First-principles data

We ran MACE-MPA-0 (machine-learned potential) on RhAgO2 [No. 166] and found that its formation energy is -0.53 eV/atom. We ran GGA-PBE on CdPbSe2 [No. 166] and found that its calculated smallest direct gap is 0.754 eV. We ran GGA-PBE on Ba (barium) [No. 229] and found that its density of states within about 0.4 eV of the Fermi level is 1.490 states/eV per atom. We ran r²SCAN on Ba2NCl [R-3m] and found that its hole mass (harmonic mean over directions) is 1.807 m_e. We ran GGA-PBEsol on L12 AgAu3 [Pm-3m] and found that its density of states within about 0.4 eV of the Fermi level is 0.271 states/eV per atom, its shear modulus (Hill average) is 30.33 GPa, its Young's modulus (Hill average) is 85.61 GPa, its highest zone-centre vibration of the computed cell is 160.1 cm⁻¹, its energy of mixing from Au and Ag in the Fm-3m structure is -47.45 meV/atom and its Poisson's ratio (Hill average) is 0.411. We ran r²SCAN on PdS (palladium sulfide) [No. 194] and found that its density of states within about 0.2 eV of the Fermi level is 0.470 states/eV per atom, its mean Fermi velocity is 4.353 10⁵ m/s, its Drude plasma energy (mean over directions) is 4.590 eV, its Drude plasma energy (in the basal plane) is 3.744 eV, its Drude plasma energy (along c) is 5.931 eV and its resistivity times mean free path, ρλ (mean over directions) is 13.97 10⁻¹⁶ Ω m². We ran GGA-PBEsol on B2 AgMg [No. 221] (5 GPa) and found that its elastic constant C44 is 67.36 GPa, its Poisson's ratio (Hill average) is 0.324, its longitudinal speed of sound in a polycrystal is 4.710 km/s, its transverse speed of sound in a polycrystal is 2.403 km/s and its elastic Debye temperature is 313.8 K. As measured, AgMg (B2, Pm-3m) at ambient pressure has a C44 of 48 GPa (single crystal, 298 K). We ran GGA-PBEsol on hcp zinc (under biaxial strain of +1.2% in the (0001) plane) and found that its resistivity times mean free path, ρλ (along c) is 6.566 10⁻¹⁶ Ω m², its energy relative to the unstrained cell is 2.709 meV/atom and its mean in-plane stress, positive in tension is 1.648 GPa. We ran GGA-PBE on ordered TiNb0.5Ta0.5N2 [No. 65] (remark: doubtful: it includes the strain energy of another functional's geometry) and found that its formation energy is -1.39 eV/atom. We ran SCAN on InBNSb [No. 160] and found that its density of states within about 0.2 eV of the Fermi level is 0.115 states/eV per atom. When MoHfN2 [No. 187] is calculated with r²SCAN, the volume is 10.9 Å³/atom. When NbAs (niobium arsenide) [No. 109] (2.5 GPa) is calculated with GGA-PBEsol, the bulk modulus is 189 GPa. Experiment gives NbAs (tetragonal, I41md) a bulk modulus of 180 GPa (high-pressure XRD).